DFT results

Compound, Space group, Case, experiment, Functional, Remark, Result
orthorhombic CuAuTe, "Cmcm, orthorhombic", "(010) surface, 13.3 Å film", -, MACE-MPA-0 (machine-learned potential), -, specific surface energy 0.19 J m⁻²
rhombohedral sodium niobate, "R3c, rhombohedral", "(11-20) surface, 8.2 Å film", -, DFT (LDA), doubtful: it includes the strain energy of another functional's geometry, specific surface energy 1.34 J m⁻²
InGaAl2O6, Cm, -, -, DFT (PBE), -, calculated energy band gap 2.78 eV
NiP2, -, "(001) film, about 14 Å thick", -, DFT (r2SCAN), doubtful: so small a gap may close between the k-points, calculated energy band gap 0.06 eV
monoclinic HfZrGeSi3N8, "Pm, monoclinic", -, -, DFT (PBEsol), -, avg. distance from Ge to its 4 NNs 1.857 Å; avg. distance from Zr to its 4 NNs 2.005 Å
Co, Fm-3m, "(111) surface, 6.1 Å film", "Co (fcc, Fm-3m): work function = 5 eV", optB88-vdW, -, work function Φ 5.00 eV
Bi3Sb3Se8S, -, 2D form, -, SevenNet-0 (machine-learned potential), -, mixing energy relative to isostructural BiSbS3 and BiSbSe3 sheets -1.583 meV atom⁻¹
rhombohedral SnSiC2, "R3m, rhombohedral", "(11-20) surface, 5.0 Å film", -, DFT (PBEsol), -, average distance from each atom to its closest neighbor 1.841 Å; slab thickness between the outermost nuclei 3.664 Å; closest atom–atom distance 1.597 Å
rhombohedral Cd2SeTe, "R3m, rhombohedral", "(11-20) surface, 9.1 Å film", -, HSE06@PBE, -, calculated energy band gap 1.95 eV
monoclinic NiCuSe2S2, "P2/m, monoclinic", "(110) surface, 8.7 Å film", -, SevenNet-l3i5 (machine-learned potential), -, specific surface energy 0.13 J m⁻²
tetragonal ZrHfN2, "P4/mmm, tetragonal", "(110) surface, 6.8 Å film", -, DFT (PBEsol), -, specific surface energy 1.64 J m⁻²
monoclinic AlBAs2, "C2/m, monoclinic", "(110) surface, 10.5 Å film", -, DFT (LDA), -, N(E) within ~0.2 eV of EF 0.326 states/eV per atom
BaZrO3, I4/mcm, -, BaZrO3 (Pm-3m): volume = 14.73 Å³/atom (diffraction), rigid-ion Morse (force field), doubtful, mean atomic volume 14.8 Å³/atom
monoclinic Sb3AsO6, "P2_1, monoclinic", -, -, PBE+D3, doubtful: it includes the strain energy of another functional's geometry, excess enthalpy over a mechanical mixture of P21/c As2O3 and P21/c Sb2O3 -4.475 meV atom⁻¹
alpha-quartz germanium dioxide, "P3_221, trigonal", "(0001) surface, 9.5 Å film", -, DFT (PBE), -, conduction band minimum below the vacuum level 4.87 eV
hexagonal sodium bismuthide, "P6_3/mmc, hexagonal", "(0001) surface, 19.3 Å film", -, WC, -, conduction band minimum below the vacuum level 2.75 eV
orthorhombic hafnium titanate, "Pmn2_1, orthorhombic", "(100) surface, 3.9 Å film", "HfTiO4 (orthorhombic, Pbcn): optical gap = 3.42 eV (film, annealed, indirect allowed transition, XPS Hf:Ti 0.38:0.62, optical absorption)", PBEsol+U, -, calculated energy band gap 4.49 eV
trigonal Hf5NbC6, "P-3m1, trigonal", "Ta_Nb, 1 in 4", -, r2SCAN+D3(BJ), -, N(E) within ~0.4 eV of EF 0.183 states/eV per atom
SnGe3, P-4m2, "neutral Ge interstitial, 32-atom cell", -, DFT (PBEsol), -, N(E) within ~0.4 eV of EF 0.259 states/eV per atom
tetragonal Pb2SSe, "P4mm, tetragonal", "(110) surface, 18.4 Å film", -, DFT (LDA), -, ionisation energy 4.54 eV
orthorhombic Pd3P, "Pnma, orthorhombic", "(010) surface, 11.1 Å film", -, DFT (r2SCAN), -, work function Φ 4.40 eV
AuCuSn2, P-3m1, "(11-20) surface, 8.6 Å film", -, DFT (PBE), -, work function Φ 4.45 eV
monoclinic SnPtS2Se2, "Pm, monoclinic", "2D form, 2 layers", -, rev-vdW-DF2, doubtful, ionisation energy 5.32 eV
Cd2PI, P3m1, "(11-20) surface, 6.5 Å film", -, PBEsol+D3, doubtful: it includes the strain energy of another functional's geometry, specific surface energy 0.42 J m⁻²
wurtzite GaSb, P63mc, "(10-10) surface, 7.5 Å film", "GaSb (P63mc): band gap = 0.84 eV (nanostructure, monochromated valence EELS onset)", DFT (r2SCAN), -, calculated min. direct gap 0.919 eV
monoclinic AlInGa2Sb4, "Pm, monoclinic", -, -, PET-MAD-S 1.6 (machine-learned potential), -, formation energy -0.22 eV/atom
spinel Zn2SnO4, Fd-3m, "neutral O vacancy, 28-atom cell", -, DFT (r2SCAN), -, calculated largest eigenvalue gap in the neighborhood of the Fermi level 1.032 eV; calculated energy of the lowest unoccupied state relative to the highest occupied state 1.032 eV
C49 zirconium disilicide, -, "(001) surface, 3.7 Å film", -, DFT (PBE), doubtful: it includes the strain energy of another functional's geometry, specific surface energy 1.64 J m⁻²
cubic CdHg3Te4, "P-43m, cubic", -, -, PET-MAD-S 1.6 (machine-learned potential), -, elastic Debye temperature θD 115.2 K
monoclinic PdNi3GeSi, "P2_1/m, monoclinic", "(010) surface, 7.5 Å film", -, DFT (PBE), -, work function Φ 4.79 eV
L12 MgAg3, -, "(111) surface, 4.7 Å film", -, WC, doubtful: it includes the strain energy of another functional's geometry, specific surface energy 0.93 J m⁻²
hexagonal boron nitride, "P-6m2, hexagonal", "B_i^×, 48-atom cell, N-rich", -, DFT (LDA), doubtful: it includes the strain energy of another functional's geometry, defect formation energy 9.12 eV